DFT results

According to PBE, CaMgH4 [P21/m] (-2.25% biaxial strain in the (010) plane, other dimensions held) (remark: without LO-TO splitting) has a highest optical phonon frequency at Γ of 1422 cm-1.

When SiC (F-43m) is measured, the formation enthalpy is -65.3 kJ/mol (β, cubic, 298 K). According to WC, 3C-SiC [F-43m] (remark: doubtful: it includes the strain energy of another functional's geometry) has a ΔEf of -0.3 eV atom⁻¹.

According to PBE, trigonal MoO9Te2 [P-3m1] (under 9 GPa) has an average electron effective mass of 0.22 mₑ.

According to optB88-vdW, trigonal PtS4Ti [P-3m1] has a modulus of rigidity (Hill average) of 29.86 GPa, an E_VRH of 73.64 GPa, a single-crystal elastic constant C11 of 157.8 GPa, a single-crystal elastic constant C12 of 43.54 GPa, a single-crystal elastic constant C13 of 19.84 GPa and a single-crystal elastic constant C33 of 37.35 GPa.

Experiment gives HfO3Pb (Pbam) a volume of 14.10 Å³/atom (100 K, diffraction). According to PBE+U, cubic perovskite HfO3Pb has an average volume per atom of 14 Å^3/atom.

At the PET-OMat-S (machine-learned potential) level, rhombohedral Cu3NbSSe3 [R3m] shows a single-crystal elastic constant C44 of 27.32 GPa, a VRH Poisson's ratio of 0.237, a polycrystalline longitudinal sound velocity of 3.614 km s⁻¹, a polycrystalline transverse sound velocity of 2.121 km s⁻¹ and an elastic Debye temperature θD of 247.8 K.

At the PET-OMat-S (machine-learned potential) level, tetragonal O6TeW [P4/mmm] (remark: without LO-TO splitting) shows a highest optical phonon frequency at Γ of 895 cm-1.

According to r²SCAN, monoclinic GeSi10Sn [Cm] (-3% biaxial strain parallel to (100)) (remark: doubtful) has an average electron effective mass of 0.33 mₑ.